According to r²SCAN+D3(BJ)-ATM, Cu3Au-type NbIr₃ (uniaxial strain ε = +1% along [110]) has a volume of 14.8 A^3/atom. Measurements on unstrained NbIr3 (Pm-3m) find a volume of 14.72 Å³/atom (diffraction).
According to SCAN, Mg₂CdZnTe₄ (space group P4̄m2) (biaxially strained by +2% in the (110) plane) has a theoretical minimum vertical band gap of 1.733 eV.
According to HSE06+D3, CSe (space group Pnma) (remark: without LO-TO splitting) has an ω_max(Γ) of 1100 1/cm.
According to optB86b-vdW, La₂LiCuZn₄ (space group Amm2) (remark: doubtful: it includes the strain energy of another functional's geometry) has a ΔEf of -0.26 eV per atom.